DFT results

At the PBE level, Mn2PdZn (P4/mmm) (+0.5% biaxial strain in the (001) plane) shows a unit-cell parameter a of 3.180 angstrom, a c of 5.775 angstrom, a ρ of 8.010 g/cm3, a mean distance to the closest neighbouring atom of 2.666 angstrom, a shortest bond length from Mn to its first coordination sphere of 2.660 angstrom and a maximum first-shell Mn–neighbour separation r_max of 3.180 angstrom.
In the lab, GaAs (F-43m) shows a volume of 22.59 Å³/atom (diffraction). According to PBEsol, wurtzite gallium(III) arsenide (P6₃mc) has an atomic volume of 23.0 Å3/atom.
In experiments on unstrained LaAlO3 (R-3c), the bulk modulus is 195.8 GPa (average of Carpenter et al.'s measured elastic constants). According to PBE, cubic perovskite lanthanum aluminum oxide (using the YAlO₃ cell parameters) has a compression modulus of 266 GPa.
At the HSE06 level, Sn₄ZnS₅ (I4/mmm) (under 4.5 GPa pressure) (remark: doubtful: the gap is so narrow that the bands may be crossed or inverted) shows a calculated minimum direct band gap of 1.050 eV.
At the SevenNet-0+D3(BJ) (machine-learned potential) level, Sb₄OSe₄Te (Cm) (under biaxial strain of -1.5% in the (100) plane, other dimensions fixed) shows an elastic strain energy of 2.901 meV/atom and an average in-plane stress (tensile positive) of -1.186 GPa.
According to HSE06@PBE, GeBiSb3Te7 (P3m1) (-2.4% biaxial strain in the (0001) plane) has a calculated minimum direct band gap of 0.479 eV.
According to PBEsol, Ba2SnTiO6 (P4/mmm) (+3% biaxial strain in the (110) plane, other dimensions held) has a mean distance to the closest neighbouring atom of 2.206 angstrom, a shortest bond length from Sn to its first coordination sphere of 2.086 angstrom and a maximum first-shell Sn–neighbour separation r_max of 2.144 angstrom.
According to r2SCAN, MgZnAl₄O₈ (Cm) ((001)-plane biaxial strain: -1.5%) has a unit-cell parameter a of 16.68 angstrom, a lattice parameter b of 3.013 angstrom, a c of 5.363 angstrom, a ρ of 4.031 g/cm3, a mean distance to the closest neighbouring atom of 1.876 angstrom and a shortest bond length from Al to its first coordination sphere of 1.761 angstrom.
In experiments on InSe (phase not stated), the formation enthalpy is -120 kJ/mol. According to LDA, epsilon-indium(II) selenide (remark: doubtful: it includes the strain energy of another functional's geometry) has a formation energy per atom of -0.46 eV/atom.
At the MACE-MPA-0 (machine-learned potential) level, Ru2GaP (P21) shows a wavenumber of the lowest-lying optical phonon at the Brillouin zone centre (negative if imaginary) of 112.1 cm^-1.
In the lab, YTaO4 (P2/c) shows a Young's modulus of 182 GPa (film, nanoindentation). According to MACE-MPA-0+D3(BJ) (machine-learned potential), YTaO₄ (yttrium orthotantalate) (C2/m) has a G_VRH of 38.36 GPa, a Hill-averaged Young's modulus of 105.9 GPa, a Poisson's ratio (Voigt–Reuss–Hill average) of 0.381, an isotropic aggregate V_P of 5.775 km/s, an aggregate shear-wave velocity V_S of 2.533 km/s and a Debye temperature from elastic constants of 341.8 K.
At the LDA level, Al4Ga3As7 (R3m) (R3m order with 43% unlike pairs) (remark: doubtful: it includes the strain energy of another functional's geometry) shows a formation energy per atom of -0.41 eV/atom.
At the PBEsol level, Cd3In2GeO8 (Cm) shows a unit-cell parameter a of 18.15 angstrom, a lattice parameter b of 3.378 angstrom, a c of 6.241 angstrom, a ρ of 6.705 g/cm3, a mean distance to the closest neighbouring atom of 2.041 angstrom and a conventional unit cell angle β of 96.66 degrees.
According to HSE06, In₅Cl₉ (R3̄c) ((0001)-plane biaxial strain: -1.2%) (remark: doubtful: the k-points may have missed a band edge, or a crossing of bands) has a calculated E_g of 3.69 eV.
At the PET-OMat-S (machine-learned potential) level, PtGe₂Te₃ (Immm) shows a formation energy per atom of -0.09 eV/atom.
At the PBEsol level, titania-II (uniaxial strain ε = -0.5% along [001]) shows an elastic strain energy of 0.203 meV/atom and a σ (uniaxial, tension positive) of -1.306 GPa.